First-principles data

rhombohedral ordered In1.5Ga0.5S3 [R3] by revTPSS => hole mass (harmonic mean over directions) 0.669 m_e
cubic PbGe [F-43m] by DFT-PBEsol => density of states within about 0.2 eV of the Fermi level 0.172 states/eV per atom, mean Fermi velocity 8.294 10⁵ m/s
trigonal Mg3Cu5S7Se [P3m1] by MACE-MPA-0 (machine-learned potential) (remark: without LO-TO splitting) => top optical phonon 347 cm-1
trigonal In3GaAl2P6 [P3m1], under +1.12% shear between [11-20] and [0001] by GFN1-xTB (tight binding) => energy relative to the unstrained cell 0.252 meV/atom, shear stress 0.300 GPa
GeSi2N4 [P21/m], +0.8% biaxial strain in the (001) plane by DFT-PBE => hole mass (harmonic mean over directions) 1.136 m_e, energy relative to the unstrained cell 1.712 meV/atom, mean in-plane stress, positive in tension 3.171 GPa
CdS [R3m], started as R3m (form 1) by PET-OMat-S (machine-learned potential) => volume 26.2 Å³/atom; vs observed: CdS (F-43m): volume = 24.81 Å³/atom (diffraction)
tetragonal B2S2Te [I41md], external pressure of 3 GPa by DFT-PBE => volume 16.4 Å³/atom
α-tellurium dioxide [P41212], under biaxial strain of +1.5% in the (100) plane by DFT-PBEsol => mean electron mass 0.92 m_e
InAlN2 [P3m1] by DFT-PBE => energy of formation -0.50 eV/atom
monoclinic Bi3SbTe6 [Cm], under biaxial strain of +2% in the (100) plane, other dimensions fixed by revPBE+D3(BJ) (remark: doubtful: the gap is so narrow that the bands may be crossed or inverted) => calculated smallest direct gap 0.141 eV
BaSc2TiO6 [R32] by rigid-ion Morse (force field) => volume 13.2 Å³/atom
orthorhombic MgHfY2 [Pmm2], external pressure of 8 GPa by DFT-PBEsol => density of states within about 0.2 eV of the Fermi level 1.196 states/eV per atom
cubic barium hafnium sulfide by DFT-r2SCAN => calculated band gap 0.97 eV
hexagonal TiSiC2 [P63mc] by DFT-PBE => energy of formation -0.10 eV/atom
tetragonal ordered Ba0.8Sr0.2O [I4/mmm] by DFT-PBEsol => hole mass (harmonic mean over directions) 1.029 m_e
rock-salt titanium nitride [Fm-3m] by DFT-PBE (remark: without LO-TO splitting) => top optical phonon 505 cm-1
Hf3ZrSe3STe4 [Cm], +0.8% uniaxial strain along [010] by PBE+D3(BJ) => longest distance from S to its first shell of neighbours 2.555 Å, mean transverse strain -0.155 %
B2 CuPd [Pm-3m], under biaxial strain of +1% in the (001) plane by MEAM (force field) (remark: without LO-TO splitting) => top optical phonon 177 cm-1
rhombohedral SrCaNCl [R3m] by DFT-r2SCAN (remark: doubtful: it includes the strain energy of another functional's geometry) => energy of formation -1.74 eV/atom
orthorhombic ordered Ge0.375Si0.625 [Cmm2] by DFT-r2SCAN => volume 21.0 Å³/atom
γ-gallium selenide, under biaxial strain of -1.6% in the (0001) plane by HSE06@PBE (remark: doubtful: the step to a band edge, which was taken from another method's bands, may not hold here) => calculated band gap 1.76 eV; vs observed: unstrained GaSe (R3m): band gap = 2.0 eV
lonsdaleite (carbon) [P63/mmc], under biaxial strain of +0.8% in the (0001) plane by SevenNet-0 (machine-learned potential) => volume 5.8 Å³/atom; vs observed: unstrained C (P63/mmc): volume = 5.66 Å³/atom (diffraction)
Li2ZrTeO6 [R3] by DFT-PBE => mean electron mass 0.78 m_e
trigonal chromium(III) chloride [P3212] by r2SCAN+rVV10 (remark: doubtful: the cell's symmetry or starting geometry may have kept it from a lower structure) => volume 24.0 Å³/atom; vs observed: volume = 22.60 Å³/atom (diffraction)
Hf2Ti2VN5 [I4/mmm], +2% biaxial strain in the (001) plane, other dimensions held by DFT-PBEsol => calculated band gap 0.00 eV
SnSi3Ge4 [P-4m2], +1.6% uniaxial strain along [001] by HSE06@PBE => calculated band gap 0.78 eV
hexagonal strontium oxide [P63/mmc], initial structure: wurtzite by DFT-PBEsol => volume 19.9 Å³/atom; vs observed: SrO (Fm-3m): volume = 17.19 Å³/atom (298 K, diffraction)
rhombohedral zirconium monobromide [R-3m] by r2SCAN+rVV10 (remark: doubtful) => density of states within about 0.2 eV of the Fermi level 0.171 states/eV per atom
orthorhombic Sr3P4 [Fdd2] by DFT-PBEsol => calculated band gap 0.82 eV
monoclinic In2HfGeO7 [Cm] by PET-OMat-S (machine-learned potential) => bulk modulus 117 GPa
HfSi5N8 [Pm] by DFT-PBEsol => hole mass (harmonic mean over directions) 1.187 m_e
orthorhombic ordered AlAs0.875Sb0.125 [Pmm2] by DFT-PBEsol (remark: doubtful) => mean electronic relative permittivity 10.03, long-wavelength refractive index (mean over directions) 3.167